Simulation summary

Al8Fe3Mo [P4/mmm] was studied in r2SCAN, where its highest magnetic moment on any atom equals 1.07 μ_B, its volume magnetization μ0M equals 0.00 T, its absolute value of the spin polarization at EF equals 0.00 % and its FM stabilisation energy against the most favourable competing order equals -15 meV per magnetic atom. Within r2SCAN, InCr2Ti [P4_2/mmc] is found to have a highest magnetic moment on any atom of 3.35 μ_B, a volume magnetization μ0M of 0.00 T, an absolute value of the spin polarization at EF of 0.00 % and a FM stabilisation energy against the most favourable competing order of -580 meV per magnetic atom. U3N5 [P21/c] was studied in r2SCAN, where its highest magnetic moment on any atom equals 0.91 μ_B, its volume magnetization μ0M equals 0.31 T and its FM stabilisation energy against the most favourable competing order equals 5 meV per magnetic atom. Within r²SCAN+U, CuVF4 [P1] (remark: the magnetic order is undecided) is found to have a highest magnetic moment on any atom of 1.54 μ_B, a volume magnetization μ0M of 0.26 T, an absolute value of the spin polarization at EF of 75 % and a FM stabilisation energy against the most favourable competing order of -4 meV per magnetic atom. CrNaTe2 [P-3m1] was studied in r2SCAN (remark: the magnetic order is undecided), where its highest magnetic moment on any atom equals 3.22 μ_B, its volume magnetization μ0M equals 0.00 T and its FM stabilisation energy against the most favourable competing order equals -1 meV per magnetic atom. In the lab, CrNaTe2 (P-3m1) shows a saturation moment per atom of 0.65 μB (single crystal, in a saturating field, 2 K, SQUID magnetometry). Co2O5P [C2/c] was studied in HSE06, where its highest magnetic moment on any atom equals 3.02 μ_B and its volume magnetization μ0M equals 0.00 T. FeCsO2 [P4_2/mnm] was studied in r²SCAN+U, where its highest magnetic moment on any atom equals 3.70 μ_B, its volume magnetization μ0M equals 0.00 T and its FM stabilisation energy against the most favourable competing order equals -301 meV per magnetic atom. When FeCsO2 (Pbca) is measured, the ordered moment is 3.9 μB (for Fe, neutron powder diffraction). NiCo2Ti11C11 [P4/mmm] was studied in r2SCAN (remark: the magnetic order is undecided), where its highest magnetic moment on any atom equals 1.79 μ_B, its volume magnetization μ0M equals 0.19 T, its absolute value of the spin polarization at EF equals 53 % and its FM stabilisation energy against the most favourable competing order equals 0.0 meV per magnetic atom. Within HSE06, CoLi2P4O12 [Pnma] (remark: the magnetic order is undecided) is found to have a highest magnetic moment on any atom of 2.64 μ_B, a volume magnetization μ0M of 0.00 T and a FM stabilisation energy against the most favourable competing order of -1 meV per magnetic atom. In2CuGeO6 [Pnma] was studied in r²SCAN+rVV10, where its highest magnetic moment on any atom equals 0.66 μ_B, its volume magnetization μ0M equals 0.00 T and its FM stabilisation energy against the most favourable competing order equals -9 meV per magnetic atom. MnZnSe2 [I-42d] was studied in r2SCAN, where its highest magnetic moment on any atom equals 4.25 μ_B, its volume magnetization μ0M equals 0.00 T and its FM stabilisation energy against the most favourable competing order equals -81 meV per magnetic atom. CrIn2Te4 [P-3m1] was studied in r²SCAN+rVV10 (remark: the magnetic order is undecided), where its highest magnetic moment on any atom equals 3.73 μ_B, its volume magnetization μ0M equals 0.00 T, its absolute value of the spin polarization at EF equals 0.00 % and its FM stabilisation energy against the most favourable competing order equals -1 meV per magnetic atom. CrCu2O5 [C2/c] was studied in r²SCAN+U, where its highest magnetic moment on any atom equals 0.66 μ_B, its volume magnetization μ0M equals 0.00 T and its FM stabilisation energy against the most favourable competing order equals -30 meV per magnetic atom. Within r²SCAN+U, ScCu3O6 [Cmmm] is found to have a highest magnetic moment on any atom of 0.94 μ_B, a volume magnetization μ0M of 0.00 T and a FM stabilisation energy against the most favourable competing order of -46 meV per magnetic atom. Ru2TiCrSrBa2KO12 [P2_1/m] was studied in r2SCAN, where its highest magnetic moment on any atom equals 1.97 μ_B, its volume magnetization μ0M equals 0.00 T and its FM stabilisation energy against the most favourable competing order equals -196 meV per magnetic atom. Within r²SCAN+U, FeMnBO4 [Pnma] is found to have a highest magnetic moment on any atom of 4.15 μ_B, a volume magnetization μ0M of 0.00 T and a FM stabilisation energy against the most favourable competing order of -107.3 meV per magnetic atom. Pd3Fe2Ge3 [P6_3/mcm] was studied in r2SCAN, where its highest magnetic moment on any atom equals 2.32 μ_B, its volume magnetization μ0M equals 0.00 T, its absolute value of the spin polarization at EF equals 0.00 % and its FM stabilisation energy against the most favourable competing order equals -137 meV per magnetic atom. Within r²SCAN+rVV10, Ni3VP3 [Pbam] is found to have a highest magnetic moment on any atom of 1.02 μ_B, a volume magnetization μ0M of 0.00 T, an absolute value of the spin polarization at EF of 0.00 % and a FM stabilisation energy against the most favourable competing order of -39 meV per magnetic atom. Within r²SCAN+rVV10, CrMnTe2 [P2/c] is found to have a highest magnetic moment on any atom of 4.34 μ_B, a volume magnetization μ0M of 0.00 T, an absolute value of the spin polarization at EF of 0.00 % and a FM stabilisation energy against the most favourable competing order of -37 meV per magnetic atom. Within r²SCAN+rVV10, TaFe3Se5 [P2_1/m] is found to have a highest magnetic moment on any atom of 3.06 μ_B, a volume magnetization μ0M of 0.00 T, an absolute value of the spin polarization at EF of 0.00 % and a FM stabilisation energy against the most favourable competing order of -213 meV per magnetic atom. Within r2SCAN, Mo3VLi2N6 [P6_3/mcm] is found to have a highest magnetic moment on any atom of 0.90 μ_B, a volume magnetization μ0M of 0.11 T, an absolute value of the spin polarization at EF of 72 % and a FM stabilisation energy against the most favourable competing order of 11 meV per magnetic atom. Within r2SCAN, Mn8Mo9Nb3C4 [R32] is found to have a highest magnetic moment on any atom of 3.49 μ_B, a volume magnetization μ0M of 0.00 T, an absolute value of the spin polarization at EF of 0.00 % and a FM stabilisation energy against the most favourable competing order of -149 meV per magnetic atom. Within r2SCAN, Ba3ScInN4 [C2/c] is found to have a highest magnetic moment on any atom of 0.21 μ_B, a volume magnetization μ0M of 0.00 T and an absolute value of the spin polarization at EF of 0.00 %. Ni3CoB2 [Fmm2] was studied in r2SCAN, where its highest magnetic moment on any atom equals 1.38 μ_B, its volume magnetization μ0M equals 0.00 T, its absolute value of the spin polarization at EF equals 0.00 % and its FM stabilisation energy against the most favourable competing order equals -28 meV per magnetic atom.